Al2MgO4 spinel (space group Fd-3m, no. 227) | r²SCAN | formation energy per atom -3.23 eV per atom [experiment: formation enthalpy -3.4041 eV/atom (298.15 K, oxide melt solution calorimetry)]
CrF2 (space group P2_1/c, no. 14) | r²SCANh | calculated smallest valence-to-conduction band separation at the same k-point 3.21 eV
SrB4O7 (space group Pmn2_1, no. 31) | r²SCAN+rVV10 | V/N 8.3 Å3/atom [experiment: volume 8.42 Å³/atom (diffraction)]
spinel-type K2HgC4N4 | r²SCAN+D3 | effective isotropic shear modulus μ 2.24 GPa | tensile modulus (isotropic) 6.46 GPa | isotropic Poisson ratio ν 0.441 | elastic constant C11 22.8 GPa | elastic constant C12 15.9 GPa | elastic constant C13 15.9 GPa
ZnEuGeS4 (space group Fddd, no. 70), at the r²SCAN equilibrium geometry | PBEsol with Hubbard-I f levels (remark: probably, if the other bands' is wider than in PBEsol) | calculated band gap 1.80 eV [experiment: ZnEuGeS4 (orthorhombic, Fdd2): band gap 2.26 eV (single crystal)]
ε-TeI4 | HSE06+D3 | formation energy per atom -0.09 eV per atom [experiment: TeI4 (phase not stated): formation enthalpy -41.1 kJ/mol (298 K)]
empressite (AgTe) | RPBE (remark: it relaxed far from the starting structure) | V/N 29.2 Å3/atom [experiment: volume 25.74 Å³/atom (diffraction)]
rocksalt LaS | r²SCANh | zone-centre transverse optical phonon frequency 262 cm-1